Simulation summary

Lu4S4TeSe in C2/m by rev-vdW-DF2 -> calculated band gap Eg 1.53 eV
Hf2SnGeO8 in I-4m2 by TASK -> electron band mass 0.52 m₀
Pd6Au2CdAg3 in I4mm by rev-vdW-DF2 (remark: doubtful: it includes the strain energy of another functional's geometry) -> ΔEf -0.12 eV atom⁻¹
HfAg5 in P4/mmm by PET-OMAD-S (machine-learned potential) -> max. Γ phonon freq. (computed cell) 174.6 cm^-1
CaMnSn in P4/nmm by r²SCAN (remark: not the ground state) -> V/N 25.7 A^3/atom [experimental value: volume 25.13 Å³/atom (diffraction)]
InGa5NPSb4 in Pmm2 by MACE-MPA-0 (machine-learned potential) -> V/N 25.3 A^3/atom
Rb6Au4BrCl in I4/mmm by MACE-MPA-0 (machine-learned potential) (remark: without LO-TO splitting) -> maximum zone-center phonon frequency (no LO-TO splitting) 96 cm^-1
Mg2ZrTiN4 in P2/m by r²SCAN (remark: doubtful) -> electron band mass 0.44 m₀
Lu2YAlO6 in R-3 by PET-OMAD-S (machine-learned potential) -> lowest optical phonon frequency at Γ (imaginary shown as negative) 104.5 cm^-1
Zr3TiN2 in Amm2 by HSE -> bulk modulus K 196 GPa
NaZnP in P6_3/mmc by HSE -> calculated band gap Eg 1.85 eV
Sr2GeO4 in Ama2 by GGA-PBEsol -> lowest optical phonon frequency at Γ (imaginary shown as negative) 66.92 cm^-1, one-third of the trace of the high-frequency dielectric tensor 3.456, polarization-averaged long-wavelength refractive index 1.859
Sn2Si3Ge3 in Pm by HSE -> calculated band gap Eg 0.62 eV
Na2YInO4 in P2/m by vdW-DF2 (remark: doubtful) -> hole conductivity effective mass (directional harmonic mean) 2.893 m₀
In4Sn2SeS in I-4 by HSE -> energy of mixing ΔE_mix (reference states: In2SnSe and In2SnS, both in space group I-42d) 1.267 meV per atom
Cr2IrAu5 in I4/mmm by OFR2 -> magnetic moment per atom 1.00 μB/atom
In7P3As3Sb in R3m by PET-MAD-S 1.6 (machine-learned potential) -> modulus of rigidity (Hill average) 25.37 GPa, E_Hill 66.27 GPa, elastic stiffness c11 95.89 GPa, elastic stiffness c12 40.15 GPa, elastic stiffness c13 33.84 GPa, elastic stiffness c33 106.0 GPa
KGaO2 in P-3m1 by GGA-PBEsol (remark: doubtful) -> hole conductivity effective mass (directional harmonic mean) 1.301 m₀
InGa3As4 in Pmm2 by LDA -> ΔEf -0.29 eV atom⁻¹
ZnBe4S2Se3 in Imm2 by r²SCAN -> lowest optical phonon frequency at Γ (imaginary shown as negative) 72.97 cm^-1, one-third of the trace of the high-frequency dielectric tensor 5.496, polarization-averaged long-wavelength refractive index 2.344
Au2HgCl3I in P1 by r²SCAN -> lowest optical phonon frequency at Γ (imaginary shown as negative) 25.54 cm^-1, one-third of the trace of the high-frequency dielectric tensor 4.640, polarization-averaged long-wavelength refractive index 2.154
Ta2V3Cr in R-3m by MACE-MPA-0 (machine-learned potential) -> bulk modulus K 245 GPa
CrMo2Os6Si3 in Immm by HSE -> calculated band gap Eg 0.00 eV
MoWNi8 in P4/m by GGA-PBEsol -> calculated band gap Eg 0.00 eV